DFT results

1. Ba2ZrTiO6 (Fm-3m), +1.6% biaxial strain in the (110) plane: rigid-ion Morse (force field) volume 14.0 Å³/atom
2. InGaAl2P4 (P3m1): PBEsol volume 21.5 Å³/atom
3. PtPd (Pm-3m): r2SCAN volume 15.2 Å³/atom
4. Pt4Pd2Ge3 (Amm2): PET-OMat-S (machine-learned potential) volume 15.7 Å³/atom
5. CsCl-type ZnLa: PBEsol volume 25.1 Å³/atom [expt.: volume 26.37 Å³/atom (diffraction)]
6. zinc germanium nitride (P3m1), +2.4% biaxial strain in the (10-10) plane: revPBE+D3(BJ) volume 12.1 Å³/atom [expt.: unstrained ZnGeN2 (Pna21): volume 11.40 Å³/atom (diffraction)]
7. Ir2Cu3Al3 (C2/m): vdW-DF-cx volume 13.1 Å³/atom
8. RuNiPt2 (P4/mmm): PET-OMat-S (machine-learned potential) volume 14.3 Å³/atom